Calculated properties

Crystal; Space group; System; expt.; Method; Remark; Result
alpha-titanium; -; at 8 GPa; Ti (P63/mmc) at ambient pressure: plasma energy = 2.52 eV (Drude fit by eye to infrared optical constants); PBEsol; -; "density of states within about 0.2 eV of the Fermi energy 1.010 states/eV per atom; ⟨vF⟩ 2.854 10⁵ m/s; isotropically averaged Drude plasma energy 4.160 eV; ab-plane unscreened plasma frequency 4.103 eV; c-axis Drude plasma frequency 4.272 eV; direction-averaged ρλ 10.81 10⁻¹⁶ Ω m²"
EuMg2Bi2; P-3m1; -; -; PBEsol; -; "density of states within about 0.2 eV of the Fermi energy 0.853 states/eV per atom; electron spin polarization in an energy window around EF 98.27 %; highest spin moment of any atom 6.635 μB"
Fe2Pt3Co3; P4mm; +1.6% (001) biaxial strain; -; PBEsol; -; "density of states within about 0.2 eV of the Fermi energy 0.887 states/eV per atom; electron spin polarization in an energy window around EF -41.69 %; highest spin moment of any atom 2.918 μB; average in-plane normal stress (+ tensile, − compressive) 4.270 GPa"
Bi2RuFeO6; C2/m; -; -; LDA; -; "density of states within about 0.2 eV of the Fermi energy 0.711 states/eV per atom; electron spin polarization in an energy window around EF -36.48 %; highest spin moment of any atom 3.189 μB"
ordered Ta0.5Nb1.5CN; Pmm2; (001) plane strained biaxially by +1.5%, remaining dimensions unchanged; -; r²SCAN; -; "density of states within about 0.2 eV of the Fermi energy 0.551 states/eV per atom; E_strain 11.96 meV per atom; average in-plane normal stress (+ tensile, − compressive) 11.26 GPa"
Zr4C3N; R-3m; -; -; WC; -; density of states within about 0.2 eV of the Fermi energy 0.167 states/eV per atom
CrFeP2; P-3m1; -; -; LDA; -; "density of states within about 0.2 eV of the Fermi energy 0.712 states/eV per atom; ⟨vF⟩ 2.224 10⁵ m/s"
B1 zirconium nitride; -; -2.4% strain along the [001] axis, no transverse cell relaxation; -; rSCAN; -; "density of states within about 0.2 eV of the Fermi energy 0.307 states/eV per atom; ⟨vF⟩ 10.72 10⁵ m/s; E_strain 13.38 meV per atom; σ_uniaxial (tensile > 0) -15.20 GPa"
RuCoB2; P2_1/m; -; -; PBE; -; density of states within about 0.2 eV of the Fermi energy 0.859 states/eV per atom
InNbCGe; R3m; at the lattice parameters of GaNbCGe; -; PBE; -; "density of states within about 0.2 eV of the Fermi energy 0.466 states/eV per atom; ⟨vF⟩ 5.704 10⁵ m/s"
CaCuO2; P4/mmm; -4.5% biaxial strain in the (100) plane; -; PBEsol; -; "density of states within about 0.2 eV of the Fermi energy 0.185 states/eV per atom; ⟨vF⟩ 6.352 10⁵ m/s; E_strain 42.16 meV per atom; average in-plane normal stress (+ tensile, − compressive) -14.05 GPa"
YRh2Si2; I4/mmm; at 6 GPa; -; PBEsol+SOC; -; density of states within about 0.2 eV of the Fermi energy 0.426 states/eV per atom
VNbC2; P-6m2; at the lattice parameters of TaNbC2; -; PBEsol; -; "density of states within about 0.2 eV of the Fermi energy 0.660 states/eV per atom; ⟨vF⟩ 3.899 10⁵ m/s; isotropically averaged Drude plasma energy 4.897 eV; ab-plane unscreened plasma frequency 4.264 eV; c-axis Drude plasma frequency 5.965 eV; direction-averaged ρλ 8.839 10⁻¹⁶ Ω m²"
BiAlPAs; Pmm2; at 1 GPa; -; PBEsol; doubtful; density of states within about 0.2 eV of the Fermi energy 0.190 states/eV per atom
fcc copper; -; -; -; PW91; -; "density of states within about 0.2 eV of the Fermi energy 0.292 states/eV per atom; ⟨vF⟩ 11.30 10⁵ m/s"
CoNi2Si6; P-3m1; -; -; PBE; -; density of states within about 0.2 eV of the Fermi energy 0.200 states/eV per atom